Q: What does HSE06 give for CdPt₃O₆ (Cmmm)?
A: The magnetization M is 0.00 μB per atom.

Task: estimate the r2SCAN, for the best-conducting or the mean polarisation result for CsPt4Si4 (I422).
Answer: ħω at interband Im ε = 1 (best-conducting or mean polarization) 0.34 eV and lowest plasmon energy for the most conductive or the average polarisation 21.88 eV

Measurements on InS (orthorhombic, Pnnm) find a density of 5.2 g/cm³ (298 K).
Task: estimate the r2SCAN+rVV10 result for InS (indium monosulfide) (I4/mmm).
Answer: volumetric mass density 5.55 g/cm3, signed distance to the hull of all other phases (positive above) 23 meV atom⁻¹ and atomisation energy per atom 3.55 eV/atom

Q: What does r²SCAN give for CaMg₇Pd (P312)?
A: The solar absorptance α_s (flat surface) is 19 %, the −ε_1/ε_2 at 532 nm is 1.63, the reflectance at 532 nm is 78 %, the visible light transmittance of a film 10 nm thick is 29 % and the reflectance difference between polarizations at 532 nm is 4 points.

Q: What does r²SCAN give for beta-Y2Si2O7 (C2/m)?
A: The ΔE_f is -3.50 eV/atom.

Experiment gives CaCl2 (Pnnm) a volume of 28.09 Å³/atom (diffraction).
Task: estimate the r²SCAN result for orthorhombic calcium chloride (Pnnm).
Answer: volume 28.1 Å³/atom

When LaTaO4 (P21/c) is measured, the electronic permittivity is 4.63 (monoclinic P21/c, ceramic, 300 K, infrared reflectivity fit).
Q: What does r²SCAN give for monoclinic lanthanum tantalate?
A: The ε_inf is 4.73, the minimum optical phonon frequency at q = 0 is 31 1/cm, the top of the phonon spectrum at Γ with the LO–TO correction applied is 866 1/cm and the average polar-mode frequency ⟨ω⟩ is 87 1/cm.

Q: What does r2SCAN+rVV10 give for LiSr₂CuH₆ (Fm3̄m)?
A: The volume is 10.6 Å³/atom.

Q: What does a calculation of effective masses (r2SCAN on HSE06's structure, without spin-orbit coupling) give for magnesium aluminum oxide spinel?
A: The average hole effective mass is 3.81 mₑ, the electron DOS mass is 0.40 mₑ, the smallest principal value of the conduction-band effective mass tensor is 0.40 mₑ, the largest principal value of the conduction-band effective mass tensor is 0.40 mₑ, the energy separation to the next conduction band at the CBM is 2.87 eV and the valence-band DOS effective mass is 16.23 mₑ.

Q: What does r²SCAN give for Rb₃BN₂ (C2/c)?
A: The volume is 21.6 Å³/atom.

Task: estimate the r²SCAN result for LiSnSb₂ (R3̄m).
Answer: volume 26.7 Å³/atom

Q: What does r2SCAN+rVV10 give for KCl₃ (potassium trichloride) (P2₁/c)?
A: The calculated band gap is 2.85 eV.

Q: What does HSE06 give for NaCaBiSe₃ (Cc)?
A: The calculated band gap is 1.77 eV.

Q: What does GW (G₀W₀@r2SCAN) give for BaNbO₃F (Cmc2₁) (start: r²SCAN)?
A: The calculated band gap is 5.33 eV.

Q: What does HSE06 give for ordered Rb₀.₅Li₀.₅Br (Cmc2₁)?
A: The calculated E_g (direct) is 5.57 eV.

Q: What does anisotropic Eliashberg theory in PBEsol give for Li₂InPb₂ (I4/mmm)?
A: The anisotropic Eliashberg T_c is 2.8 K.

Task: estimate the r2SCAN+rVV10 result for LiNiN (P4/mmm).
Answer: volume 10.7 Å³/atom

Task: estimate the G₀W₀@r2SCAN (with r2SCAN's spin-orbit coupling added) result for Ca₂ScNbO₆ (P2₁/c).
Answer: calculated E_g^dir (G0W0+SOC) 5.42 eV and calculated offset of the smallest direct gap above the band gap in G0W0 with SOC 0.00 eV

Q: What does PBEsol give for BaCuGe (P6₃/mmc)?
A: The bulk resistivity at room temperature is 35.2 μΩ cm.

Q: What does a constant relaxation time in r2SCAN with spin-orbit coupling give for Y₂GeI₂ (R3̄m) (temperature: 600)?
A: The Seebeck coefficient α (no doping, 600 K) is -191 μV/K.

Q: What does r²SCAN give for Ga (gallium) (Cmcm)?
A: The magnetization M is 0.00 μB per atom.

Q: What does r2SCAN+rVV10, from the optical spectrum give for AgHg₂SbF₆ (R3̄)?
A: The free-carrier plasma energy is 4.38 eV.

Task: estimate the vdW-DF3-opt2 result for AgI₂Br (Cmcm).
Answer: magnetization M 0.00 μB per atom

Q: What does r²SCAN give for Ca2IrH5 (I4mm)?
A: The magnetization M is 0.00 μB per atom.